Simulation summary

* tetragonal NiAl₄Si (No. 123), using the PtAl₄Si cell parameters: SCAN+rVV10 calculated energy band gap 0.00 eV
* cubic LiScNiGe (No. 216): MACE-MPA-0+D3(BJ) (machine-learned potential) formation energy per atom -0.71 eV per atom
* monoclinic InGaSSe₂ (No. 9): HSE06 hybrid DFT mean Ga–neighbor distance (4 nearest neighbors) 2.395 Å, mean In–neighbor distance (4 nearest neighbors) 2.576 Å
* hexagonal ScTiB₄ (No. 191), 1/1 SL: DFT (PBEsol) ρab (phonon-limited, 300 K) 6.089 μΩ·cm, total EPC strength λ 0.231, electronic mean free path at room temperature 18.43 nm
* tetragonal Y₂BiO₂ (No. 139): r2SCAN meta-GGA frequency of the lowest Γ-point optical mode (negative values denote imaginary frequencies) 58.57 cm^-1
* rhombohedral NiMoO₃ (No. 148), -2% (0001) biaxial strain: PET-OMat-S (machine-learned potential) (remark: doubtful: it relaxed to a cell whose proportions differ from the given one's by over 8%) energy relative to the unstrained structure 6.747 meV/atom, mean biaxial stress (tension positive) -4.777 GPa
* monoclinic Li₂CdTi₆C₃ (No. 8): HSE06 hybrid DFT (remark: doubtful: the cells may be in different spin or electronic states, so their differences needn't come from the stated change) density of states within about 0.4 eV of the Fermi energy 0.391 states/eV per atom
* Ba2CuAgO8 (P1): DFT (PBEsol) (remark: doubtful: it relaxed to a cell whose proportions differ from the given one's by over 8%) one-third of the trace of the high-frequency dielectric tensor 6.938, polarization-averaged long-wavelength refractive index 2.634
* tetragonal AuPt₂Zn (No. 119): MACE-MPA-0 (machine-learned potential) VRH shear modulus G 35.25 GPa, polycrystalline Young's modulus (Hill) 98.70 GPa, elastic tensor component C11 186.0 GPa, elastic tensor component C12 156.7 GPa, elastic tensor component C13 149.3 GPa, elastic tensor component C33 202.0 GPa
* cubic HfTaMo₂ (No. 225): DFT-LDA formation energy per atom -0.10 eV per atom
* tetragonal Zr₈FeNi₃ (No. 89): DFT (PBEsol) calculated energy band gap 0.00 eV
* rhombohedral Pb₆CdSTe₆ (No. 160), -1.5% (0001) biaxial strain: r2SCAN meta-GGA average volume per atom 32.1 Å³ per atom
* tetragonal Lu₂PdAg (No. 123): rVV10 formation energy per atom -0.61 eV per atom
* tetragonal Ti₂ZnSn (No. 123), using the Ti₂ZnAl cell parameters: HSE06 hybrid DFT calculated energy band gap 0.00 eV
* rhombohedral SnCd₄Se₂Te₃ (No. 160): AM05 density of states within about 0.2 eV of the Fermi energy 0.137 states/eV per atom
* B2PAs (P-4m2), at 12 GPa: DFT-LDA calculated energy band gap 0.86 eV
* cubic Y₃GaO (No. 221): HISS bulk modulus B 92 GPa
* GaAlPSb (Pmm2): rMGGAC me* 0.19 m_e
* orthorhombic ScAlN₂ (No. 59): WC (remark: doubtful: it includes the strain energy of another functional's geometry) formation energy per atom -1.65 eV per atom
* Hf2SSeTe2 (Pm): optB88-vdW average volume per atom 27.6 Å³ per atom
* Hf4ZnInN2 (P-6m2): r2SCAN meta-GGA intrinsic resistivity at 300 K 48.9 μΩ·cm
* tetragonal PrMnSi (No. 129), using the PrRhSi cell parameters: PBEsol+SOC density of states within about 0.2 eV of the Fermi energy 2.718 states/eV per atom, max. atomic spin moment ms 1.876 μB, maximum absolute site-resolved orbital moment m_orb 1.299 μB [expt.: unstrained PrMnSi (Pmmn): ordered moment 2.86 μB (for Mn, 2 K, neutron powder diffraction)]
* orthorhombic Sn₃PbSi₂ (No. 44): SG4 average volume per atom 30.1 Å³ per atom
* monoclinic AuAg₄In (No. 6): DFT (PBEsol) a-axis lattice constant 2.947 Å, length of lattice vector b 4.747 Å, c-axis lattice parameter 7.631 Å, volumetric mass density 11.79 g cm⁻³, nearest-neighbor distance averaged over all atoms 2.868 Å, mean In–neighbor distance (12 nearest neighbors) 2.925 Å